Calculated properties

Formula	Space group	Case	experiment	Functional	Remark	Volume [Å3/atom]
ordered Ba0.5Sr0.5Al2	F-43m, #216	-	-	MS-PBEl	-	24.9
CaAuF5	P-1, #2	-	-	optPBE-vdW	-	17.3
MgCd2O3	P-3m1, #164	-	-	PBEsol+U	-	11.8
PbSi7C2Ge6	Imm2, #44	-0.8% uniaxial strain along [001]	-	MACE-MPA-0 (machine-learned potential)	-	19.5
ScAs3Se6	R3m, #160	-	-	rVV10	-	24.2
TiSnTe4	P3m1	-1.5% biaxial strain in the (0001) plane	-	LDA	-	27.1
ordered ScSe0.5Te0.5	R3m, #160	-	-	PBEsol	-	22.2
MnO	Cmc21	-1% biaxial strain in the (001) plane	unstrained MnO (Fm-3m): volume = 10.98 Å³/atom (diffraction)	PBEsol	doubtful: it relaxed to a cell whose proportions differ from the given one's by over 8%	11.9
ZnNb2B6	P6/mmm, #191	-	-	HSE06	-	9.1
WTaAl6	C2/m, #12	-	-	PBEsol	-	15.2
body-centered cubic Na	-	-	volume = 39.49 Å³/atom (293 K, diffraction)	r²SCAN+D3(BJ)-ATM	-	36.4
NbAu	Cmme, #67	-	-	mBEEF	-	17.1